With r²SCAN, we obtain for the barium strontium tungsten oxide BaSr₂WO₆ (F4̄3m, No. 216) a calculated band gap of 3.3 eV.

With r²SCAN+rVV10, we obtain for CsC6(N3) (Cmcm) a calculated band gap of 0.0 eV.

Calculations on rubidium hexafluoroarsenate (RbAsF₆) (Fm3̄m, No. 225) with PBE0 yield a calculated band gap of 9.2 eV.

With r²SCAN+rVV10, we obtain for Tl3As2Cl9 (P-1) (no spin) a calculated band gap of 3.2 eV.

Calculations on CsAgBTe₂ (C222, No. 21) with HSE06 yield a calculated band gap of 2.2 eV.

With HSE06, we obtain for the lithium silver oxide LiAgO₂ (I4₁22, No. 98) a calculated band gap of 2.1 eV.

With HSE06, we obtain for YAl3C3 (P63/mmc) a calculated band gap of 0.6 eV.

Calculations on Mn₂TlAsTe (P4mm, No. 99) with r²SCAN yield a calculated band gap of 0.7 eV.

With PBE, we obtain for CsBa₂TaW₂O₈N₂ (P4/mmm, No. 123) a calculated band gap of 1.1 eV.

Calculations on solid hydrogen peroxide (H2O2) (P41212) with HSE06 yield a calculated band gap of 7.2 eV.

Calculations on the lithium copper vanadium selenide LiCu₂VSe₄ (Pma2, No. 28) with HSE06 yield a calculated band gap of 1.7 eV.

With HSE06, we obtain for the barium tin tungsten oxide Ba₂SnWO₆ (R3, No. 146) a calculated band gap of 2.5 eV.

Calculations on Cs2TlGaF6 (Fm-3m) with HSE06 yield a calculated band gap of 6.2 eV.

Calculations on NaLiSi₃O₇ (Cc, No. 9) with an optimally tuned hybrid yield a calculated band gap of 9.2 eV.

Calculations on the magnesium niobium oxide Mg₃Nb₂O₈ (Cmce, No. 64) with HSE06 yield a calculated band gap of 6.2 eV.

Calculations on Mg₁₆Ti₃Si₅O₃₂ (Pm, No. 6) with r²SCANh yield a calculated band gap of 6.0 eV.

With r²SCAN+rVV10, we obtain for TlInCl2 (P21) a calculated band gap of 2.1 eV.

With r²SCAN, we obtain for the barium magnesium fluoride BaMg₂F₆ (P6₃/mcm, No. 193) a calculated band gap of 7.7 eV.

With r²SCANh, we obtain for Li4O(SO4) (C2) a calculated band gap of 5.9 eV.

With r²SCAN+rVV10, we obtain for ordered NiSe₁.₅S₀.₅ (R3̄, No. 148) (non-spin-polarized) a calculated band gap of 0.0 eV.

Calculations on Na2YbCdSb2 (Pmc21) with HSE06 yield a calculated band gap of 0.8 eV.

Calculations on copper(I) tetrabromoaluminate (CuAlBr₄) (P4̄2c, No. 112) with r²SCAN yield a calculated band gap of 2.7 eV. In experiments on it, the optical gap is 4.39 eV (powder, diffuse reflectance onset).

Calculations on strontium nitride hydride (Sr₂NH) (R3̄m, No. 166) with GW (G0W0 from HSE06) yield a calculated band gap of 3.2 eV.

Calculations on intermetallic Lu₃Co₄Al₅ (Pm, No. 6) with r²SCAN yield a calculated band gap of 0.0 eV.

With HSE06, we obtain for the cesium ruthenium niobium telluride CsRuNb₂Te₆ (P2₁/m, No. 11) a calculated band gap of 0.0 eV.

With r²SCAN, we obtain for the niobium vanadium boride NbVB₄ (Immm, No. 71) (non-spin-polarized) a calculated band gap of 0.0 eV.

Calculations on the thallium vanadium fluoride TlVF₆ (R3̄, No. 148) with an optimally tuned hybrid with spin-orbit coupling yield a calculated band gap of 4.4 eV.

Calculations on Sr2ThTiO6 (P21/c) with HSE06 yield a calculated band gap of 4.7 eV.

Calculations on the lithium magnesium phosphide LiMgP₇ (P2₁3, No. 198) with r²SCANh yield a calculated band gap of 2.0 eV.

Calculations on the cesium platinum phosphide Cs₂PtP₂ (C2/m, No. 12) with HSE06 yield a calculated band gap of 0.0 eV.

Calculations on Cs₂Mg(TeO₃)₂ (C2, No. 5) with DD-r²SCANH with spin-orbit coupling yield a calculated band gap of 6.4 eV.

With HSE06, we obtain for BeB₂O₄ (Cc, No. 9) a calculated band gap of 9.8 eV.